Calculated properties

Within DFT (r2SCAN), AsBaHMg (Pmn2_1, #31) is found to have a calculated bandgap of 2.03 eV. Co4Mn11O24 (Cm, #8) was studied in r2SCAN+U, where its ρ_calc equals 5.07 g/cm³ and its decomposition energy ΔEd (compound minus competing phases) equals 7 meV per atom. Br2Cl2O4Si3 (P1, #1) (ISPIN = 1) was studied in DFT (r2SCAN), where its ρ_calc equals 2.10 g/cm³ and its cohesive energy per atom equals 4.95 eV per atom. Cr2Mn3O6 (C2/m, #12) was studied in r2SCAN+U, where its ρ_calc equals 5.07 g/cm³ and its decomposition energy ΔEd (compound minus competing phases) equals 85 meV per atom. Cl2I4PdTl2 (Pc, #7) was studied in r2SCAN+rVV10, where its formation energy equals -0.60 eV per atom. Within DFT (r2SCAN), beta-AlB4Yb is found to have a cell volume per atom of 9.9 Å³ per atom. In the lab, AlB4Yb (Pbam) shows a volume of 9.93 Å³/atom (298 K, diffraction). Within r2SCAN+U, Na4NiO6Ta (C2, #5) is found to have a formation energy of -2.13 eV per atom. Within DFT (PBEsol), HMnO2 (Cm, #8) is found to have a formation energy of -1.43 eV per atom. In experiments on HMnO2 (monoclinic, P21/c), the formation enthalpy is -577 kJ/mol, or -1.5 eV/atom (298 K).